Experimentally, unstrained LuH2 (Fm-3m) has a highest zone-centre phonon of 1200 cm⁻¹ (powder, Raman spectroscopy). According to r2SCAN, fluorite-type lutetium dihydride (under biaxial strain of -0.5% in the (111) plane) (remark: without LO-TO splitting) has an ω_max(Γ) of 1237 cm-1. According to PBE, InAlO3 (R32) has an electron band mass of 0.25 m0. According to PBEsol, ordered NbAs0.75P0.25 (P1) (ordering with P1 symmetry, 44% of pairs unlike) has a theoretical band gap of 0.00 eV. At the PW91 level, ordered CdSe0.25Te0.75 (Cm) (under biaxial strain of +1.2% in the (100) plane) shows a volume per atom of 35.1 A^3/atom. According to PBEsol, SrCaRu2O6 (I-42m) (-2.4% biaxial strain in the (001) plane) has a volume per atom of 11.2 A^3/atom. According to PET-OMat-S (machine-learned potential), MgNiCr4O8 (F-43m) (remark: without LO-TO splitting) has an ω_max(Γ) of 649 cm-1. According to PET-OMat-S (machine-learned potential), YAu4Al8 (I4/mmm) has an E_f of -0.37 eV atom⁻¹. At the PBEsol level, BaFe2HfO6 (P4/mmm) (remark: doubtful) shows an average distance from the Hf site to its 12 nearest neighbors of 2.486 Å. According to SevenNet-l3i5 (machine-learned potential), magnesium tin nitride (P3m1) (remark: without LO-TO splitting) has an ω_max(Γ) of 600 cm-1. In experiments on SiC (P63mc), the electronic permittivity is 6.78 (4H, along c). According to PBEsol, 4H-SiC (P63mc) has a lowest ω_opt(Γ) (< 0 if imaginary) of 188.7 cm-1 and a relative permittivity εr (electronic contribution, averaged over directions) of 7.209. According to PBEsol, CoNi3Si4 (Pmc21) (+1.6% biaxial strain in the (001) plane) has a theoretical band gap of 0.00 eV. At the PBE level, TaSiC2 (P3m1) shows an electronic density of states near the Fermi level (within about 0.2 eV) of 0.284 states/eV per atom. At the r2SCAN level, ordered Sn0.875Si0.125 (P3m1) (under biaxial strain of +0.75% in the (10-10) plane) shows a cell length c of 15.01 Å, a density ρ of 5.307 g/cc, a mean NN distance of 2.752 Å, a minimum first-shell distance around Sn of 2.615 Å, a longest Sn–neighbour distance in the first coordination sphere of 2.877 Å and a strain perpendicular to the (10-10) plane of -0.421 %. At the PBEsol level, TiTaO4 (I-4m2) shows an electronic density of states near the Fermi level (within about 0.2 eV) of 0.690 states/eV per atom, a spin polarization P close to the Fermi level of 87.96 % and a maximum local spin moment of 0.506 Bohr magnetons. At the LDA level, BaPbZr2O6 (P4/mmm) (remark: doubtful) shows a directionally averaged hole effective mass (harmonic mean) of 1.488 m0. At the PET-MAD-S 1.6 (machine-learned potential) level, Rb4PtPdF12 (R-3m) shows a stiffness matrix element C44 of 8.89 GPa. Experiment gives unstrained WS2 (3R, R3m) a smallest direct gap of 2.06 eV (77 K, A exciton transition energy, exciton binding not added). At the HSE06@PBE level, 3R-tungsten(IV) sulfide (R3m) ((0001)-plane biaxial strain: -3.6%, cell clamped out of plane) shows a theoretical smallest valence-to-conduction band gap at the same k-point of 2.788 eV. At the PBEsol level, ZrOSe (P4/nmm) shows a Voigt–Reuss–Hill shear modulus of 86.07 GPa, a Young's modulus E in the Hill approximation of 219.0 GPa, a stiffness matrix element C11 of 260.2 GPa, a stiffness matrix element C12 of 137.0 GPa and a stiffness matrix element C13 of 104.0 GPa. According to PBE, TaTiRu2 (P4/mmm) ((100)-plane biaxial strain: +3%, cell clamped out of plane) has an electronic density of states near the Fermi level (within about 0.2 eV) of 0.864 states/eV per atom. According to rigid-ion Morse (force field), Mg2TiGeO6 (R3) has a stiffness matrix element C44 of 59.91 GPa, a polycrystalline Poisson's ratio ν (Hill average) of 0.292, a longitudinal acoustic velocity (polycrystalline average) of 8.191 km/s, a speed of sound (shear waves, polycrystal) of 4.437 km/s and a Debye temperature from elastic constants of 678.8 K. According to PBEsol, ordered RbCl0.6Br0.4 (Immm) (under biaxial strain of +0.5% in the (001) plane) has an electron band mass of 0.40 m0. At the LDA+U level, TlAgNiF4 (I4mm) (on the lattice of TlNaNiF4) shows a maximum local spin moment of 1.767 Bohr magnetons. At the r2SCAN level, ordered HgGa0.5Al0.5O2 (P-3m1) (remark: doubtful: it includes the strain energy of another functional's geometry) shows an E_f of -1.66 eV atom⁻¹. According to r2SCAN, TiMoN (Imma) has an electronic density of states near the Fermi level (within about 0.4 eV) of 0.549 states/eV per atom.